Ta3NbS8 (R-3m, #166) was studied in r²SCAN+D3(BJ), where its crystal density equals 6.242 g cm⁻³, its mean nearest-neighbour distance equals 2.463 Å, its cell length a equals 6.732 Å, its lattice constant c equals 18.15 Å, its mean interatomic distance between tantalum and its 6 nearest neighbouring atoms equals 2.463 Å and its mean interatomic distance between niobium and its 6 nearest neighbouring atoms equals 2.478 Å.
CuAg2InP2O8 (C2/m, #12) was studied in HSE, where its crystal density equals 5.588 g cm⁻³, its mean nearest-neighbour distance equals 1.717 Å, its cell length a equals 8.568 Å, its unit cell dimension b equals 5.553 Å, its lattice constant c equals 7.391 Å and its β (conventional cell) equals 99.29 °.
Within GGA-PBEsol, NaLiMgZrSe4 (P2/m, #10) is found to have a crystal density of 4.474 g cm⁻³, a mean nearest-neighbour distance of 2.729 Å, a cell length a of 6.672 Å, a unit cell dimension b of 3.874 Å, a lattice constant c of 7.000 Å and a β (conventional cell) of 108.9 °.
Within r²SCAN, BeCd4Se4S (I-4) is found to have a crystal density of 5.274 g cm⁻³, a mean nearest-neighbour distance of 2.400 Å, a cell length a of 9.266 Å, a lattice constant c of 5.915 Å, an avg. NN distance (Se) of 2.256 Å and an avg. NN distance (S) of 2.543 Å.
CoCuC8N12 (Cmmm, #65) was studied in r²SCAN+rVV10 (remark: not the ground state), where its crystal density equals 2.026 g cm⁻³, its mean nearest-neighbour distance equals 1.259 Å, its cell length a equals 9.293 Å, its unit cell dimension b equals 9.404 Å, its lattice constant c equals 7.254 Å and its mean interatomic distance between copper and its 4 nearest neighbouring atoms equals 1.952 Å.
Cu3Pd5Sn3 (Cm) was studied in r²SCAN, where its crystal density equals 10.46 g cm⁻³, its mean nearest-neighbour distance equals 2.723 Å, its cell length a equals 8.942 Å, its unit cell dimension b equals 3.885 Å, its lattice constant c equals 10.09 Å and its β (conventional cell) equals 102.2 °.
Hg2Zn8S2Te5Se3 (C2, #5) was studied in r²SCAN, where its crystal density equals 5.931 g cm⁻³, its mean nearest-neighbour distance equals 2.509 Å, its cell length a equals 5.920 Å, its unit cell dimension b equals 29.79 Å, its lattice constant c equals 5.915 Å and its β (conventional cell) equals 90.02 °.
Sr2Cu3S3O2 (Imm2, #44) was studied in r²SCAN, where its crystal density equals 4.626 g cm⁻³, its mean nearest-neighbour distance equals 2.253 Å, its cell length a equals 3.744 Å, its unit cell dimension b equals 4.500 Å, its lattice constant c equals 21.05 Å and its mean interatomic distance between oxygen and its 2 nearest neighbouring atoms equals 2.103 Å.
Within GGA-PBEsol, LaAl2SnSi (Cmcm, #63) is found to have a crystal density of 5.222 g cm⁻³, a mean nearest-neighbour distance of 2.740 Å, a cell length a of 6.149 Å, a unit cell dimension b of 11.71 Å, a lattice constant c of 6.000 Å and a mean interatomic distance between silicon and its 5 nearest neighbouring atoms of 2.591 Å.
Within GGA-PBEsol, Ta3NbFe4Co4Ga4 (P-43m, #215) is found to have a crystal density of 11.34 g cm⁻³, a mean nearest-neighbour distance of 2.535 Å, a cell length a of 5.860 Å, a mean interatomic distance between niobium and its 8 nearest neighbouring atoms of 2.539 Å and a mean interatomic distance between tantalum and its 8 nearest neighbouring atoms of 2.537 Å.
V2Mo2Si7Ge (Cm, #8) was studied in r²SCAN, where its crystal density equals 5.902 g cm⁻³, its mean nearest-neighbour distance equals 2.569 Å, its cell length a equals 7.835 Å, its unit cell dimension b equals 4.499 Å, its lattice constant c equals 8.987 Å and its β (conventional cell) equals 90.04 °.
Within r²SCAN, Hf3TiMo8 (P-4m2) is found to have a crystal density of 10.58 g cm⁻³, a mean nearest-neighbour distance of 2.799 Å, a cell length a of 5.313 Å, a lattice constant c of 7.513 Å and a mean interatomic distance between hafnium and its 16 nearest neighbouring atoms of 3.152 Å.
Within r²SCAN, Cd5Sn3S8 (Pmm2, #25) is found to have a crystal density of 5.544 g cm⁻³, a mean nearest-neighbour distance of 2.736 Å, a cell length a of 3.952 Å, a unit cell dimension b of 11.30 Å, a lattice constant c of 7.878 Å and a mean interatomic distance between cadmium and its 6 nearest neighbouring atoms of 2.765 Å.
Within r²SCAN, Mn2Al5Ga (Cmmm, #65) is found to have a crystal density of 4.670 g cm⁻³, a mean nearest-neighbour distance of 2.659 Å, a cell length a of 5.327 Å, a unit cell dimension b of 7.892 Å, a lattice constant c of 5.320 Å and a mean interatomic distance between aluminum and its 12 nearest neighbouring atoms of 2.705 Å.
Ga3SiSn4Bi4 (Cm, #8) was studied in GGA-PBEsol, where its crystal density equals 8.648 g cm⁻³, its mean nearest-neighbour distance equals 2.982 Å, its cell length a equals 10.03 Å, its unit cell dimension b equals 10.06 Å, its lattice constant c equals 6.393 Å and its β (conventional cell) equals 112.8 °.
Within r²SCAN, ZrTaNb9 (Cm, #8) is found to have a crystal density of 9.107 g cm⁻³, a mean nearest-neighbour distance of 2.802 Å, a cell length a of 13.57 Å, a unit cell dimension b of 4.745 Å, a lattice constant c of 7.179 Å and a β (conventional cell) of 119.1 °.
Within r²SCAN+D3(BJ), Mg5HgO6 (C2/m) is found to have a crystal density of 5.745 g cm⁻³, a mean nearest-neighbour distance of 2.094 Å, a cell length a of 15.91 Å, a unit cell dimension b of 3.034 Å, a lattice constant c of 5.296 Å and a β (conventional cell) of 109.0 °.
CuAg3Pb2Te6 (P1, #1) was studied in GGA-PBEsol, where its crystal density equals 6.734 g cm⁻³, its mean nearest-neighbour distance equals 2.675 Å, its cell length a equals 7.738 Å, its unit cell dimension b equals 7.743 Å, its lattice constant c equals 7.802 Å and its mean interatomic distance between copper and its 4 nearest neighbouring atoms equals 2.536 Å.
Within HSE, Ba4SbAsH2 (Imma) is found to have a crystal density of 5.110 g cm⁻³, a mean nearest-neighbour distance of 2.808 Å, a cell length a of 7.154 Å, a unit cell dimension b of 7.167 Å, a lattice constant c of 18.97 Å and a mean interatomic distance between antimony and its 14 nearest neighbouring atoms of 3.726 Å.
LaFe2AsN (Cmcm, #63) was studied in GGA-PBEsol, where its crystal density equals 8.067 g cm⁻³, its mean nearest-neighbour distance equals 2.061 Å, its cell length a equals 3.826 Å, its unit cell dimension b equals 10.70 Å, its lattice constant c equals 6.828 Å and its avg. NN distance (Fe) equals 1.757 Å. In experiments on it, a = 3.799, b = 11.115, c = 7.187 Å (300 K, powder X-ray diffraction, on the paper's own axes).
ZnIn2SeS3 (Cm, #8) was studied in GGA-PBEsol, where its crystal density equals 4.613 g cm⁻³, its mean nearest-neighbour distance equals 2.395 Å, its cell length a equals 7.832 Å, its unit cell dimension b equals 7.957 Å, its lattice constant c equals 5.433 Å and its β (conventional cell) equals 90.94 °.
Within HSE, CdBe2Se2S (Cc, #9) is found to have a crystal density of 4.608 g cm⁻³, a mean nearest-neighbour distance of 2.233 Å, a cell length a of 6.596 Å, a unit cell dimension b of 11.43 Å, a lattice constant c of 6.438 Å and a β (conventional cell) of 108.0 °.
Within GGA-PBEsol, Fe9Se4S4 (I4/mmm) (remark: doubtful) is found to have a crystal density of 6.410 g cm⁻³, a mean nearest-neighbour distance of 2.188 Å, a cell length a of 7.175 Å, a lattice constant c of 9.528 Å, a mean interatomic distance between selenium and its 4 nearest neighbouring atoms of 2.319 Å and a mean interatomic distance between sulfur and its 4 nearest neighbouring atoms of 2.161 Å.
Within GGA-PBEsol, FeRu2Ni2Cu (C2, #5) (remark: not the ground state) is found to have a crystal density of 10.45 g cm⁻³, a mean nearest-neighbour distance of 2.515 Å, a cell length a of 4.394 Å, a unit cell dimension b of 7.622 Å, a lattice constant c of 4.379 Å and a β (conventional cell) of 107.9 °.